Simulation summary

When monoclinic MoKRbCl4Br2 (C2) is calculated with PBEsol, the mean atomic volume is 27.9 A^3/atom.
When NaCl-type InP is calculated with r²SCAN (remark: without LO-TO splitting), the highest Γ-point phonon frequency is 159 cm-1. Experiment gives InP (zinc blende, F-43m) a highest zone-centre phonon of 305 cm⁻¹ (single crystal, 300 K, Raman scattering).
We ran PBEsol on hexagonal Ni2Ge (nickel germanide) (P63/mmc) (uniaxial [11-20] strain of -0.8%) and found that its calculated VBM–CBM gap is 0.00 eV.
We ran HSE06 on rhombohedral InGaAl5P7 (indium gallium aluminum phosphide) (R3m) and found that its Debye temperature from elastic wave velocities is 482.6 K.
When hexagonal Mn-Ni-Ga compound MnNi6Ga (P-6m2) is calculated with PET-OMat-S (machine-learned potential), the mean atomic volume is 11.3 A^3/atom.
When tetragonal Ta4Rh5P5 (tantalum rhodium phosphide) (I-4) (P = 4 GPa) is calculated with HSE06, the conduction-band effective mass is 0.50 m_e.
We ran HSE06 on BeP2 (P21/c) (at 2.5 GPa) and found that its calculated lowest direct band-gap energy E_dir is 1.774 eV.
When orthorhombic Hg3Pb2S4Se (Imm2) is calculated with TPSS, the calculated lowest direct band-gap energy E_dir is 0.810 eV.
When monoclinic Sn4Si9C (Cm) (under uniaxial strain of +1.6% in the [001] direction, other dimensions fixed) is calculated with PBEsol, the strain energy per atom is 2.683 meV per atom and the uniaxial stress σ (positive in tension) is 2.485 GPa.
When TaMoNiAl (F-43m) (-0.75% uniaxial strain along [001]) is calculated with PBEsol, the calculated VBM–CBM gap is 0.00 eV.
We ran LDA on trigonal WVS3Se (P3m1) and found that its net spin moment is 0.08 μB per atom.
When rhombohedral VTiCN (R3m) is calculated with r²SCAN, the ρ is 5.579 g cm⁻³, the nearest-neighbor distance averaged over all atoms is 2.085 angstrom, the unit-cell edge length a is 2.967 angstrom, the lattice parameter c is 14.62 angstrom and the mean distance d_avg of the 6 nearest atoms from the V site is 2.086 angstrom.